[r2SCAN] AgAsS [Pnma]: volume per atom = 23.4 Å³/atom
[HSE06] Au₂Ga intermetallic [Pnma]: volume per atom = 17.2 Å³/atom [experiment: Au2Ga (Cmc21): volume 16.81 Å³/atom (diffraction)]
[HSE06] CaCo₂Ga₂ intermetallic [Fddd]: volume per atom = 17.0 Å³/atom
[SevenNet-l3i5 (machine-learned potential)] Nb4FeCu [P4/nbm], 1 + 1 superlattice: volume per atom = 16.1 Å³/atom
[HSE06+D3] TiBrClI₂ [Cmmm], 2 + 2 superlattice: volume per atom = 33.0 Å³/atom
[r2SCAN] NiAs-type IrSn: volume per atom = 19.5 Å³/atom [experiment: volume 19.05 Å³/atom (diffraction)]
[PBEsol] TiCrAu10 [Pmmm], 1 + 1 superlattice: volume per atom = 16.7 Å³/atom
[PET-OMat-S (machine-learned potential)] magnesium platinum silicide (MgPt₂Si₂) [Cmcm]: volume per atom = 16.7 Å³/atom
[r2SCAN] MoCr₅Al₂ intermetallic [P4̄m2]: volume per atom = 12.4 Å³/atom
[PET-OMAD-S (machine-learned potential)] Sc₂Ru intermetallic [P4/mmm]: volume per atom = 18.7 Å³/atom
[r2SCAN] Ta2WAl [P4/mmm]: volume per atom = 16.8 Å³/atom
[PBEsol] Ti₂Cu₅Ni₅ intermetallic [Pmmm], 1 + 1 superlattice: volume per atom = 11.5 Å³/atom
[r2SCAN] CsRb₃Pt₂Bi₂Sb₂ [Cm], 2 + 2 superlattice (remark: doubtful: the k-mesh, or the interpolation on it, may be too coarse): volume per atom = 37.6 Å³/atom
[HSE06] CsAuSe [Cmcm]: volume per atom = 38.4 Å³/atom [experiment: volume 35.34 Å³/atom (diffraction)]
[PET-OMat-S (machine-learned potential)] niobium tin arsenide (NbSnAs) [P4/nmm]: volume per atom = 20.3 Å³/atom
[MS-PBEl] D022 NbAl₃ [I4/mmm]: volume per atom = 15.9 Å³/atom
[PBEsol] magnesium yttrium copper phosphide (MgYCuP₂) [P3m1]: volume per atom = 18.4 Å³/atom
[HSE06] NiRuAl₃ intermetallic [Cmmm], 1 + 1 superlattice: volume per atom = 13.1 Å³/atom
[PET-MAD-S 1.6 (machine-learned potential)] barium calcium silver germanide (BaCaAg₄Ge₄) [P4/nmm], 2 + 2 superlattice: volume per atom = 21.7 Å³/atom
[r2SCAN] CsRbCaMgSb2 [Pm], 2 + 2 superlattice: volume per atom = 38.9 Å³/atom
[SevenNet-0 (machine-learned potential)] calcium cadmium oxide (CaCdO₂) [P4/mmm], 3 + 3 superlattice: volume per atom = 13.9 Å³/atom
[PBEsol] K₂NbCl₂Br₄ [C2/m]: volume per atom = 29.1 Å³/atom
[PET-MAD-S 1.6 (machine-learned potential)] zirconium titanium telluride (ZrTiTe₂) [P6̄m2], 1 + 1 superlattice: volume per atom = 22.9 Å³/atom
[PBEsol] silver lead sulfide (Ag₂PbS₃) [Cmc2₁]: volume per atom = 24.5 Å³/atom